{"formula": "tetragonal Se₅TeTl₄", "sg": "I4/m", "case": "at 1.5 GPa", "xc": "DFT-PBEsol", "atomic volume [Å³/atom]": 26.0}
{"formula": "rhombohedral Al₃In₄Sb₇", "sg": "R3m", "case": "+1.5% biaxial strain parallel to (0001)", "xc": "DFT-HSE06", "atomic volume [Å³/atom]": 33.3}
{"formula": "tetragonal CoHfMnSi₂", "sg": "I-4m2", "xc": "DFT (LDA)", "atomic volume [Å³/atom]": 13.1}
{"formula": "triclinic C₃₀H₃₂N₂O₂", "sg": "P-1", "case": "at 4 GPa", "xc": "HSE06+D3(BJ)", "remark": "doubtful: the cell isn't fully relaxed", "atomic volume [Å³/atom]": 7.2, "measured": "C30H32N2O2 (P-1) at ambient pressure: volume = 9.14 Å³/atom (293 K, diffraction)"}
{"formula": "Ti4MoCo", "sg": "Cmmm", "xc": "DFT-r2SCAN", "atomic volume [Å³/atom]": 15.2}
{"formula": "FeZn2", "sg": "I4/mmm", "case": "spins parallel", "xc": "BEEF-vdW", "atomic volume [Å³/atom]": 13.7}
{"formula": "CoAlGe", "sg": "P4/nmm", "xc": "DFT-PBEsol", "atomic volume [Å³/atom]": 13.9}
{"formula": "rhombohedral LaN₂Zr", "sg": "R-3m", "case": "+1.5% biaxial strain parallel to (0001)", "xc": "SG4", "atomic volume [Å³/atom]": 14.5}
{"formula": "rhombohedral Si₄Zr₅", "sg": "R-3m", "case": "+1.5% biaxial strain parallel to (0001)", "xc": "SG4", "atomic volume [Å³/atom]": 19.7}
{"formula": "cubic Co₂MnPb", "sg": "Fm-3m", "case": "+1.5% [001] uniaxial strain", "xc": "DFT-r2SCAN", "atomic volume [Å³/atom]": 14.1}
{"formula": "cubic HfPd₇", "sg": "Fm-3m", "case": "at 1.5 GPa", "xc": "GFN1-xTB (tight binding)", "atomic volume [Å³/atom]": 16.6}
{"formula": "monoclinic HLaO₂", "sg": "P2₁/m", "xc": "DFT-PBEsol", "atomic volume [Å³/atom]": 13.1}
{"formula": "triclinic O₃Sn₂Te₂Zn₃", "sg": "P1", "xc": "DFT-r2SCAN", "atomic volume [Å³/atom]": 21.0}
{"formula": "Ti2Pd2GaSb", "sg": "Ama2", "case": "at 5 GPa", "xc": "DFT-PBEsol", "atomic volume [Å³/atom]": 17.6}
{"formula": "LaYAl2O6", "sg": "Pmma", "case": "Pmma order with 67% unlike pairs", "xc": "DFT-PBEsol", "atomic volume [Å³/atom]": 10.5}
{"formula": "triclinic AlInLi₂SSe₃", "sg": "P1", "xc": "DFT-r2SCAN", "atomic volume [Å³/atom]": 23.7}